First-principles data

Formula, Space group, Theory, Result, observed
Ru3WSi4, R3, optB88-vdW, mean density of states in a window of roughly ±0.2 eV centred on EF 0.623 states/eV per atom, -
Mg2CdZnO4, P-4m2, evGW0@r²SCAN, calculated minimum direct band gap 3.430 eV, -
Al2Ir3Mn, P-3m1, r2SCAN meta-GGA, volume 13.6 Å³ per atom, -
IrTi, Cmmm, optB88-vdW, volume 15.1 Å³ per atom, IrTi (P4/mmm): volume = 14.74 Å³/atom (diffraction)